- Nb₃W₅ (Im-3m, #229): vdW-DF2 density of states within about 0.2 eV of the Fermi level 0.504 states/eV per atom
- Ni₅Au (P4/mmm, #123): PBEsol elastic constant C13 186.0 GPa, elastic constant C33 240.0 GPa, elastic constant C44 114.4 GPa, largest spin moment on one atom 0.665 μB, Poisson's ratio (Hill average) 0.337, longitudinal speed of sound in a polycrystal 5.205 km/s
- CaGa₂Sb₂O₇ (R32, #155): SevenNet-l3i5 (machine-learned potential) volume 16.4 Å³ per atom
- RbAuF₆ (R-3, #148): vdW-DF-C09 bulk modulus 30 GPa
- La2CuLiSi2 (Amm2): PBEsol density of states within about 0.4 eV of the Fermi level 0.424 states/eV per atom, highest zone-centre vibration of the computed cell 468.2 cm⁻¹
- Mg₂PdO₄ (Cmmm, #65): SCAN+rVV10 formation energy -2.10 eV per atom
- MgFeF₆ (R-3, #148), +2.4% isotropic strain within the (0001) plane: r²SCAN (remark: doubtful: two programs disagree under PBEsol) density of states within about 0.2 eV of the Fermi level 0.579 states/eV per atom, spin polarisation near the Fermi level 100 %, largest spin moment on one atom 3.392 μB
- Ti₃N (P6₃22, #182): PET-OMat-S (machine-learned potential) formation energy -1.01 eV per atom
- ordered In₀.₆Al₀.₄P (I-4m2, #119): GFN1-xTB (tight binding) lowest optical phonon at the zone centre (negative if imaginary) 48.54 cm⁻¹
- SnTe (R3m): PET-OMAD-S (machine-learned potential) bulk modulus 43 GPa [observed: SnTe (NaCl type, Fm-3m): bulk modulus = 42 GPa (mean cation polyhedral modulus, equals crystal's by symmetry)]
- MgWO₄ (P2₁/c, #14): r²SCAN+rVV10 mean electron effective mass 2.27 electron masses
- YSi₂NbO₈ (I-4m2, #119): r²SCAN (remark: without LO-TO splitting) highest zone-center phonon frequency 1067 cm⁻¹
- HfIr₂Cu (P4/mmm, #123): rev-vdW-DF2 computed band gap 0.00 eV
- InAl₄As₄Bi (R3m, #160): PBEsol (remark: doubtful) lattice thermal conductivity along the c axis at 300 K 6.291 W/(m K)
- CsAlS₂ (Ama2, #40): RS-DDH computed smallest direct gap 5.595 eV
- BaPdSb₂ (Cmcm, #63): PBEsol volume 27.4 Å³ per atom
- Zn₂Sb₂O₇ (C2/m, #12): HSE06 volume 14.5 Å³ per atom
- Ti₄Zn (I4/mmm, #139): LDA density of states within about 0.2 eV of the Fermi level 1.339 states/eV per atom
- CuAu-ordered CuInS₂ (P-4m2, #115), +0.5% isotropic strain within the (001) plane: PET-MAD-S 1.6+D3(BJ) (machine-learned potential) volume 20.9 Å³ per atom [observed: unstrained CuInS2 (I-42d): volume = 21.04 Å³/atom (diffraction)]
- LiCdAs (R-3m, #166): rVV10 density of states within about 0.2 eV of the Fermi level 0.059 states/eV per atom
- Cs₂TeSOF₄ (Cm, #8): SevenNet-l3i5+D3(BJ) (machine-learned potential) lowest optical phonon at the zone centre (negative if imaginary) 28.06 cm⁻¹
- Au₂In₂SnSb (R3m, #160): HSE06 density of states within about 0.2 eV of the Fermi level 0.315 states/eV per atom
- Cs₂NaRhF₆ (Fm-3m, #225), +1.5% isotropic strain within the (001) plane: LDA volume 15.6 Å³ per atom
- Mg₂Y₃Sc (P4/mmm, #123): MACE-MPA-0 (machine-learned potential) lowest optical phonon at the zone centre (negative if imaginary) 69.04 cm⁻¹
- InGa₆P₄Sb₃ (Cm, #8): PBEsol lowest optical phonon at the zone centre (negative if imaginary) 33.57 cm⁻¹
- Hf₂TiSe₃S₃ (P1, #1): PET-OMAD-S+D3(BJ) (machine-learned potential) (remark: without LO-TO splitting) highest zone-center phonon frequency 328 cm⁻¹
- Sr2Ni2Si5Ge (Amm2): MACE-MPA-0 (machine-learned potential) lowest optical phonon at the zone centre (negative if imaginary) 101.4 cm⁻¹
- CaRuCuSi₂ (I-4m2, #119): PBEsol formation energy -0.54 eV per atom
- SbInSe₃ (P2₁/m, #11), using the SbInS₃ cell parameters: PBEsol lowest optical phonon at the zone centre (negative if imaginary) 47.88 cm⁻¹
- NbPd2 (I4/mmm): r²SCAN+SOC density of states within about 0.2 eV of the Fermi level 0.616 states/eV per atom, mean Fermi velocity 3.646 10⁵ m/s
- ZrPd₂P₂ (P-3m1, #164): PBEsol formation energy -0.90 eV per atom
- GaCl2I (C2/m): LDA (remark: doubtful: it relaxed to a cell whose proportions differ from the given one's by over 8%) computed band gap 2.60 eV